First-principles data

Calculations on zinc blende ZnS [F-43m] (-1% uniaxial strain along [110]) with GW (G0W0@PBE) yield a calculated band gap of 3.11 eV. As measured, unstrained ZnS (zincblende, F-43m) has a band gap of 3.7 eV (300 K).
Calculations on InGaS2 [P-6m2] (on the lattice of InGaSe2) with PBEsol yield a calculated band gap of 0.47 eV.
With PBEsol, we obtain for the hafnium molybdenum silicide HfMoSi [Pnma] (+6.75% shear strain between [010] and [001]) a calculated band gap of 0.00 eV.
Calculations on marcasite-type iron diselenide (+3% uniaxial strain along [001]) with LDA (remark: doubtful) yield a calculated band gap of 0.48 eV. Experiment gives unstrained FeSe2 (Pnnm) a band gap of 0.9 eV.
With HSE06@PBE, we obtain for magnesium metasilicate [Cm] (at 5 GPa) a calculated band gap of 3.99 eV. In experiments on MgSiO3 (enstatite, Pbca) at ambient pressure, the band gap is 8.8 eV (300 K, normal-incidence specular reflectance).
Calculations on a freestanding sheet of zirconium(IV) molybdate with revPBE yield a calculated band gap of 3.24 eV.
With SCAN, we obtain for ordered PdGe0.5Si0.5 [Pmn21] a calculated band gap of 0.00 eV.
With HSE06@PBE, we obtain for CaSnO3 [R-3] (at 9 GPa) a calculated band gap of 5.08 eV. In the lab, CaSnO3 (R-3) at ambient pressure shows a band gap of 4.4 eV (powder, optical absorption).
With PBE, we obtain for a freestanding sheet of Ga6Te3Se2S (+3% biaxial strain in its plane) a calculated band gap of 1.17 eV.
With optB88-vdW, we obtain for the manganese zinc sulfide MnZnS2 [P-3m1] (on the lattice of MnZnSe2) a calculated band gap of 0.52 eV.
With PBEsol, we obtain for Zr4GeO10 [Immm] a calculated band gap of 1.25 eV.
With LDA, we obtain for the yttrium lead germanide YPb2Ge2 [P-3m1] a calculated band gap of 0.00 eV.
With HSE06, we obtain for hafnium(IV) silicate [Cmmm] a calculated band gap of 3.61 eV. As measured, HfSiO4 (amorphous) has a band gap of 6.0 eV.
Calculations on beta-trigermanium tetranitride with HSE06@PBE yield a calculated band gap of 3.14 eV.
With PBE, we obtain for YTaAg3Ga3 [P-4m2] (+1.5% biaxial strain in the (110) plane, other dimensions held) a calculated band gap of 0.00 eV.
With HSE06@PBE, we obtain for ordered Ge0.5Sn0.25Si0.25O2 [Pm] (-0.5% biaxial strain in the (001) plane) a calculated band gap of 3.67 eV.
With HSEsol, we obtain for YSc3InN5 [R3m] a calculated band gap of 1.45 eV.
Calculations on the lanthanum yttrium nitride LaYN2 [C2/m] with r²SCAN yield a calculated band gap of 0.51 eV.
With HSE06, we obtain for normal spinel Mg2TiO4 [Fd-3m] a calculated band gap of 6.26 eV.
With GW (G0W0@PBE), we obtain for ZrSSe [P3m1] a calculated band gap of 1.07 eV. Measurements on ZrSSe (P-3m1) find a band gap of 1.46 eV (single crystal, n-type, approximate).
Calculations on ordered CuIn0.5Ga0.5O2 [P-3m1] with WC yield a calculated band gap of 0.44 eV.
Calculations on the hafnium zirconium sulfide Hf2ZrS6 [C2/m] (-1% biaxial strain in the (001) plane) with HSE06@PBE yield a calculated band gap of 1.60 eV.
Calculations on a freestanding sheet of ordered W0.5Mo0.5S2 (-1.5% uniaxial strain in its plane, at right angles to a shortest lattice vector) with GFN1-xTB (tight binding) yield a calculated band gap of 1.82 eV.
With HSE06, we obtain for ordered Sc0.5Ga0.5N [P3m1] a calculated band gap of 3.23 eV.
Calculations on Hf3Ti3N4 [R32] (at 8 GPa) with revTPSS yield a calculated band gap of 0.00 eV.
With HSE06@PBE, we obtain for ordered W0.25Mo0.75Se2 [Pmm2] a calculated band gap of 1.30 eV.
With LDA (VWN), we obtain for Sn6SeTe5 [P2/m] a calculated band gap of 0.00 eV.
Calculations on ordered Ge0.75Si0.25O2 [P2/m] (+0.8% biaxial strain in the (010) plane) with GW (G0W0@PBE) yield a calculated band gap of 4.21 eV.
With PBE, we obtain for ScInN2 [R-3m] (-2.25% uniaxial strain along [0001], other dimensions held) a calculated band gap of 2.01 eV.
With HSE06@PBE, we obtain for a freestanding sheet of Sn3Se4S2 a calculated band gap of 1.69 eV.
Calculations on ordered GaSe0.5S0.5 [P63mc] (-1.5% biaxial strain in the (0001) plane) with HSE06@PBE yield a calculated band gap of 2.19 eV.
With PBEsol, we obtain for ordered Sc0.25Ga0.25Al0.5N [P3m1] (+0.75% biaxial strain in the (0001) plane) a calculated band gap of 2.99 eV.